- tin sulfide SnS [Pnma], (010) slab, 8.0 Å film: DFT-PBEsol electron affinity 4.06 eV [expt.: SnS (Pnma): electron affinity = 3.65 eV (single crystal, 300 K, XPS and IPES)]
- sodium gallium oxide NaGaO2, 2D sheet: DFT-PBE (remark: doubtful) electron affinity 1.24 eV
- 1T-PtSe2, 2D sheet, 3 layers: DFT-r2SCAN (remark: doubtful) density of states within about 0.2 eV of the Fermi level 0.119 states/eV per atom
- (100) As4 B1 V1 Zn2 surface [I-4], 13.4 Å film: PW91 work function 4.57 eV
- potassium niobium oxide KNbO3 [Amm2]: PW91 volume 13.7 Å³/atom [expt.: volume = 12.94 Å³/atom (diffraction)]
- cadmium zinc chloride CdZnCl4 [C2/m]: PBE+D3(BJ) shear modulus (Hill average) 11.23 GPa, Young's modulus (Hill average) 29.02 GPa
- As3 Ga1 In5 P3 [P31m]: PET-OMat-S (machine-learned potential) longitudinal speed of sound in a polycrystal 4.337 km/s, transverse speed of sound in a polycrystal 2.432 km/s, elastic Debye temperature 268.6 K
- Co2 Ge1 Ni2 Si7 [Fmm2]: DFT-PBE lattice constant a 7.661 Å, lattice constant b 7.666 Å, lattice constant c 10.90 Å
- (110) intermetallic NiCuAl2 surface [P4/mmm], 6.1 Å film: DFT-PBEsol surface energy 1.51 J/m2
- Pd4Ni2Sn3 [Amm2]: MACE-MPA-0 (machine-learned potential) shear modulus (Hill average) 36.33 GPa, Young's modulus (Hill average) 99.94 GPa, highest zone-centre vibration of the computed cell 206.7 cm⁻¹, Poisson's ratio (Hill average) 0.376, longitudinal speed of sound in a polycrystal 4.241 km/s, transverse speed of sound in a polycrystal 1.893 km/s
- C15 CaPt2 [Fd-3m], neutral calcium vacancy (V_{Ca}), 24-atom cell, Ca-rich: DFT-PBE formation energy 2.28 eV
- Bi2 S1 Te2 [R3m], 2D sheet, 1 layer: SevenNet-l3i5+D3(BJ) (machine-learned potential) cleavage energy 0.44 J/m2
- trigonal Te [P3221]: rev-vdW-DF2 calculated gap between filled and empty levels 0.037 eV
- Ge1 N4 Si1 Sn1 [Pm], neutral tin-on-germanium antisite (Sn_{Ge}) (site 1 of 2), 28-atom cell: DFT-PBE calculated widest gap near the Fermi level 1.331 eV, calculated gap between filled and empty levels 1.331 eV
- intermetallic LaHg [P4/mmm], substitutional aluminum on the mercury site (Al_{Hg}), under +3% of biaxial strain in the (001) plane, 1 in 16: DFT-r2SCAN density of states within about 0.4 eV of the Fermi level 1.061 states/eV per atom
- CsCl-type TlI, neutral iodine vacancy (V_{I}), 32-atom cell: DFT-PBEsol (remark: doubtful) net spin moment of the cell 0.263 μB, largest spin moment on one atom 0.005 μB